Task: estimate the LDA result for Sc$_6$FeTe$_2$ in P$\bar{6}$2m, no. 189.
Answer: volume per atom 20.2 Å3/atom

Task: estimate the PBE+D3(BJ) result for NaSe$_2$NbO$_7$ in Cmcm, no. 63.
Answer: volume per atom 13.9 Å3/atom

Q: What does PBE give for WO$_3$ in P$\bar{4}$2$_1$m, no. 113 (+1% (001) biaxial strain)?
A: The volume per atom is 14.4 Å3/atom.
In the lab, unstrained WO3 (P21/c) shows a volume of 13.22 Å³/atom (diffraction).

Q: What does r2SCAN give for Pb$_3$HfSn$_2$O$_9$ in Cmmm, no. 65?
A: The volume per atom is 13.7 Å3/atom.

Q: What does PBE give for Sc$_4$IrCuAl$_2$ in R$\bar{3}$m, no. 166 (-0.5% (0001) biaxial strain)?
A: The volume per atom is 18.1 Å3/atom.

Q: What does PBE+D3(BJ) give for SbNbO4 in P-6m2?
A: The volume per atom is 13.0 Å3/atom.
When SbNbO4 (Pna21) is measured, the volume is 13.47 Å³/atom (diffraction).

Q: What does PBE give for ScNbN$_2$O in Cmmm, no. 65 (-1% [010] uniaxial strain)?
A: The volume per atom is 16.5 Å3/atom.

Q: What does PET-OMat-S (machine-learned potential) give for Ba$_2$TiSnO$_6$ in P4/mmm, no. 123 (+1.5% (001) biaxial strain)?
A: The volume per atom is 14.2 Å3/atom.

Q: What does r2SCAN give for Zn$_2$SSe in Pmn2$_1$, no. 31?
A: The volume per atom is 21.1 Å3/atom.

Q: What does PBE give for MnS in P6$_3$/mmc, no. 194 (-0.8% [11$\bar{2}$0] uniaxial strain)?
A: The volume per atom is 16.0 Å3/atom.
Experiment gives unstrained MnS (F-43m) a volume of 21.95 Å³/atom (diffraction).

Task: estimate the r2SCAN result for Co$_2$FeSi in Fm$\bar{3}$m, no. 225.
Answer: volume per atom 11.0 Å3/atom

Q: What does LDA give for CoNi$_4$Si$_{10}$ in R$\bar{3}$m, no. 166 (+2.4% (0001) biaxial strain)?
A: The volume per atom is 13.1 Å3/atom.